- F6 Na3 Rh1 (space group P21/c): r²SCAN+rVV10 volume per atom 12.2 A^3/atom
- Cs2Cd2O3 (space group C2/m): r²SCAN+rVV10 volume per atom 21.1 A^3/atom
- Pt7Si3 (space group Im-3m): r²SCAN volume per atom 15.2 A^3/atom
- SrTh3Ni4 (space group Pmmn): r²SCAN+rVV10 volume per atom 22.6 A^3/atom
- As1 P1 Rh6 Si1 (space group I4mm): r²SCAN volume per atom 14.6 A^3/atom
- HfPoSe (space group Pnma): r²SCAN volume per atom 31.2 A^3/atom
- C1 Cl2 Mg2 N2 (space group P-3m1): r²SCAN volume per atom 16.0 A^3/atom
- La7Ac2In3N3 (space group Cmmm): GGA-PBE volume per atom 28.0 A^3/atom
- Br3 Ca1 K1 (space group Cmcm): r²SCAN volume per atom 32.3 A^3/atom
- monoclinic YO(OH): r²SCAN+rVV10 volume per atom 10.9 A^3/atom
- Ge1 K1 Ni1 (space group P4/nmm): r²SCAN+rVV10 volume per atom 22.5 A^3/atom
- Ge1 In1 O6 Sb1 (space group P312): r²SCAN+rVV10 volume per atom 11.2 A^3/atom
- LiIO3 (space group R-3): HSE06+D3 volume per atom 13.5 A^3/atom; vs expt.: LiIO3 (P42/n): volume = 14.76 Å³/atom (diffraction)
- Ga1 Ge2 La1 Ru1 (space group Imm2): r²SCAN volume per atom 20.1 A^3/atom
- wolframite-type MgWO4 (space group P2/c): r²SCAN volume per atom 10.9 A^3/atom; vs expt.: volume = 10.98 Å³/atom (diffraction)
- Cu2 Se3 Si1 (space group P-1): r²SCAN volume per atom 22.4 A^3/atom